First-principles data

Yb2HfTa2C5 (space group P2/m) by DFT (r2SCAN) => ρ 12.23 g/cm3, cohesive energy E$_{c}$ 7.08 eV/atom, total DOS at the Fermi energy 0.382 per eV per atom
tetragonal HfMgLu$_{2}$N$_{4}$(100) surface (space group I4/mmm, tetragonal) by DFT (r2SCAN) => ionization energy 3.44 eV
MnGe (space group P213) by DFT (r2SCAN) => volume 14.3 Å3/atom
tetragonal Ir$_{5}$Ge$_{3}$ (space group I4/mcm, tetragonal) by DFT (r2SCAN) => E$_{f}$ 0.12 eV/atom
orthorhombic Mo$_{2}$SiO$_{8}$ (space group C222$_{1}$, orthorhombic) by r2SCAN+rVV10 => magnetization M 0.00 μB per atom
rhombohedral stannous sulfide (SnS) (space group R3, rhombohedral) by r2SCAN+rVV10 => volume 26.4 Å3/atom [experimental value: SnS (Pnma): volume = 24.31 Å³/atom (diffraction)]
tetragonal Zr$_{3}$Ge$_{2}$ (space group P4/mbm, tetragonal) by DFT (r2SCAN) => calculated band gap 0.00 eV
orthorhombic SnHfO$_{4}$ (space group Cmmm, orthorhombic) by hybrid DFT (HSE06) => calculated minimum direct band gap 4.12 eV, calculated band gap with SOC 4.12 eV
cubic AgAsO$_{3}$(100) surface (space group F$\bar{4}$3m, cubic) by DFT (r2SCAN) => γ$_{surf}$ 0.97 J/m²
tetragonal Al$_{8}$Rh$_{10}$CsTe$_{2}$ (space group P4/mmm, tetragonal) by DFT (r2SCAN) => surface energy of the most stable facet and termination 0.24 J/m², Φ (lowest-energy face, lowest-energy termination) 0.98 eV
monoclinic Y$_{2}$Ca$_{9}$O$_{12}$(010) surface (space group C2/m, monoclinic) by DFT (r2SCAN) => γ$_{surf}$ 1.39 J/m²
monoclinic Sn$_{8}$AuCs$_{7}$I$_{8}$O$_{48}$ (space group C2, monoclinic) by DFT (r2SCAN) => volume 18.2 Å3/atom